rev-vdW-DF2 predicts that AuAlNb₆ [Pm3̄, no. 200] has a highest zone-center phonon frequency of the computed cell of 282.2 cm^-1.
SevenNet-0 (machine-learned potential) predicts that TiZrSr₂O₆ [P4/mmm, no. 123] has a ΔH_f of -3.19 eV per atom.
PBE gives a neutral gallium vacancy defect in Ga₂AgHf [P4/mmm, no. 123] (32 atoms per supercell, pure elements as reference) a defect formation enthalpy ΔH_f of 1.67 eV.
PBE gives a sheet of Al5InGa2Se8 (remark: doubtful) an ionisation energy of 5.81 eV.
PBEsol gives SrSi2 [R-3m] an electronic density of states near the Fermi level (within about 0.4 eV) of 0.226 states/eV per atom.
HSE06@PBE gives zinc-blende CdTe [F-43m] a calculated E_g^dir of 1.295 eV. Experiment gives it a band gap of 1.45 eV (bulk).
PBE predicts that the (100) surface plane of MoP₂ [C2/m, no. 12] (slab thickness = 3.7 Å) has a surface energy γ of 1.41 J m-2.
rev-vdW-DF2 gives a neutral tungsten vacancy defect in WTaS₂Se₂ [P3m1, no. 156] (cell size N_atoms = 24) a mean outward displacement of first-shell atoms from the defect site of 0.021 Å and a displacement d_max of the most displaced host atom of 0.116 Å.
r²SCAN gives Ge₂N₂O [Cmc2₁, no. 36] a unit-cell edge length a of 9.340 Å, a lattice parameter b of 5.782 Å, a c-axis length of 5.130 Å, a crystallographic density D_x of 4.537 g cm⁻³, an average distance from each atom to its closest neighbor of 1.787 Å and a separation of the closest pair of atoms of 1.762 Å. Experiment gives it a = 9.312, b = 5.755, c = 5.105 Å (time-of-flight neutron diffraction, on the paper's own axes).
r²SCAN gives neutral interstitial nitrogen in CrMo₂TiB₄ [Amm2, no. 38] (cell size N_atoms = 24) an electronic density of states near the Fermi level (within about 0.4 eV) of 0.391 states/eV per atom, a spin polarization near the Fermi level of 25.16 %, a total spin moment m_s of the cell of 5.323 μB and a largest atomic spin magnetic moment of 1.805 μB.
PBEsol predicts that Ag3W [Fm-3m] (remark: doubtful) has an electronic density of states near the Fermi level (within about 0.4 eV) of 0.824 states/eV per atom.
optB88-vdW predicts that neutral interstitial fluorine in 2H-WSe₂ (24-atom supercell at +2.4% equibiaxial strain parallel to (0001), Se-rich growth conditions) (remark: doubtful: it includes the strain energy of another functional's geometry) has a defect formation enthalpy ΔH_f of 0.06 eV.
PET-OMat-S (machine-learned potential) gives 4H-ZnSe [P6₃mc, no. 186] a ΔH_f of -0.71 eV per atom. Experiment gives ZnSe (zincblende, F-43m) a formation enthalpy of -163.2 kJ/mol (300 K).
PBEsol gives Al2AsP [Pmc21] a unit-cell edge length a of 3.934 Å, a lattice parameter b of 6.813 Å, a c-axis length of 6.460 Å, a crystallographic density D_x of 3.066 g cm⁻³, an average distance from each atom to its closest neighbor of 2.391 Å and a separation of the closest pair of atoms of 2.369 Å.
revPBE predicts that Hf₃Se₅S [P31m, no. 157] has an electron effective mass m* of 0.44 mₑ.
LDA predicts that a 2D slab of ordered GaTe₀.₅Se₀.₅ [R3m, no. 160] (3 layers thick) has a calculated band-gap energy of 0.56 eV. Experiment gives GaTe0.5Se0.5 (alloy, monoclinic, C2/m) a band gap of 1.8 eV (nanostructure, photoluminescence).
r²SCAN predicts that the (10-10) surface of Pb2SSe [R-3m] (6.1 Å film) (remark: doubtful: it includes the strain energy of another functional's geometry) has a surface energy γ of 0.42 J m-2.
r²SCAN predicts that the (112̄0) surface plane of HfCdO₃ [R3c, no. 161] (slab thickness = 8.3 Å) has an EA of 3.80 eV.
r²SCAN predicts that the (110) surface plane of VTiCN [P4/mmm, no. 123] (slab thickness = 4.1 Å) has an E_vac − E_F of 3.20 eV.
PBE gives the (101) surface of CuAl2-type Ta2Ni [I4/mcm] (7.7 Å film) an E_vac − E_F of 4.29 eV.
PW91 gives the (010) surface plane of FeB-type TiSi (slab thickness = 5.5 Å) an electronic density of states near the Fermi level (within about 0.2 eV) of 0.599 states/eV per atom.
HSE06@PBE predicts that a 2D slab of ordered In₀.₅Ga₀.₅Se [C2/m, no. 12] (1 ML) has an EA of 3.78 eV.
PBEsol predicts that the (010) surface plane of Ta₂O₅ [Pmmn, no. 59] (slab thickness = 13.1 Å) has an ionisation energy of 5.67 eV.
r²SCAN gives a tin-for-gallium substitution in Al₂GaInO₆ [R3, no. 146] (site fraction 1/4) (remark: doubtful: it includes the strain energy of another functional's geometry) an energy of substitution of 2.98 eV.